Simulation summary

In experiments on C5H9Cl4Hg2NO2 (P1), the volume is 13.73 Å³/atom (293 K, diffraction). HSE06+D3 gives C₅H₉Cl₄Hg₂NO₂ (P1) a V/N of 13.8 Å3/atom.
In the lab, Cr2N (P-31m) shows a volume of 9.97 Å³/atom (diffraction). GGA-PBEsol gives β-Cr2N (P-31m) a V/N of 9.3 Å3/atom.
r²SCAN gives AsBiIr₂S₂ (P2₁) a V/N of 18.1 Å3/atom.
r²SCAN+D3(BJ) predicts that SSe₇Sn₃Ti (P3m1) (P = 2 GPa) has a V/N of 23.5 Å3/atom.
SevenNet-l3i5 (machine-learned potential) gives Ag2HfSeO6 (R3) a V/N of 13.6 Å3/atom.
Measurements on unstrained CoB (Pnma) find a volume of 7.86 Å³/atom (diffraction). GGA-PBEsol predicts that cobalt monoboride (CoB) (I4₁/amd) ((001) biaxial strain, ε = -1%) has a V/N of 7.5 Å3/atom.
PET-OMAD-S (machine-learned potential) gives Pb2Mg2SeTe3 (P-4m2) a V/N of 37.0 Å3/atom.
GGA-PBEsol gives beta-tantalum heminitride (-2.4% uniaxial deformation along [11̄00]) a V/N of 13.0 Å3/atom.
MACE-MPA-0 (machine-learned potential) gives GaInMgO₆Si (R3) a V/N of 10.2 Å3/atom.
Experiment gives C22H18N2O2S4 (P21/c) a volume of 11.51 Å³/atom (298 K, diffraction). HSE06+D3(BJ) predicts that C₂₂H₁₈N₂O₂S₄ (P2₁/c) has a V/N of 10.9 Å3/atom.
As measured, unstrained C13H11Br2N2Sb (Cm) has a volume of 12.23 Å³/atom (120 K, diffraction). GGA-PBEsol gives C₁₃H₁₁Br₂N₂Sb (Cm) ((001) biaxial strain, ε = -0.8%) a V/N of 13.1 Å3/atom.
r²SCAN predicts that RbAmO2F2 (R-3m) (+2.25% biaxial strain in the (11-20) plane) (remark: doubtful: the cells may be in different spin or electronic states, so their differences needn't come from the stated change) has a V/N of 17.6 Å3/atom.
PET-OMat-S (machine-learned potential) gives Ga2TaBiO8 (Cmmm) (at 6 GPa) a V/N of 11.4 Å3/atom.
When unstrained Ni2Si (Pnma) is measured, the volume is 10.92 Å³/atom (diffraction). GGA-PBEsol gives dinickel silicide (Ni₂Si) (Pnma) ((100) biaxial strain, ε = -2.25%) a V/N of 10.5 Å3/atom.
GGA-PBEsol gives Rh₂Ta (C2/m) a V/N of 14.8 Å3/atom.
rigid-ion Morse (force field) gives BaAl2ZrO6 (R32) a V/N of 10.9 Å3/atom.
PET-OMat-S (machine-learned potential) gives AgPt₃Ru₄ (P2/m) a V/N of 14.9 Å3/atom.
GGA-PBEsol gives Co6LiZnGa4 (I4/mmm) (-0.5% biaxial strain in the (100) plane) a V/N of 11.2 Å3/atom.
r²SCAN gives CaAg2Ga3 (P6/mmm) a V/N of 19.1 Å3/atom.
SCAN gives Cs₄K₂PSb (P6̄m2) (+2% uniaxial deformation along [0001]) a V/N of 46.9 Å3/atom.
SevenNet-0 (machine-learned potential) predicts that V3Ru2 (P4/mmm) (+2% biaxial strain in the (110) plane) has a V/N of 13.8 Å3/atom.
r²SCAN predicts that ScAl4N5 (Immm) (-1.2% biaxial strain in the (001) plane) has a V/N of 8.8 Å3/atom.
rev-vdW-DF2 gives H₃Se₂ (P1) (remark: doubtful: two programs disagree under rev-vdW-DF2) a V/N of 16.8 Å3/atom.
In the lab, FePt3 (Pm-3m) shows a volume of 14.42 Å³/atom (diffraction). r²SCAN predicts that FePt₃ (I4/mmm) has a V/N of 14.7 Å3/atom.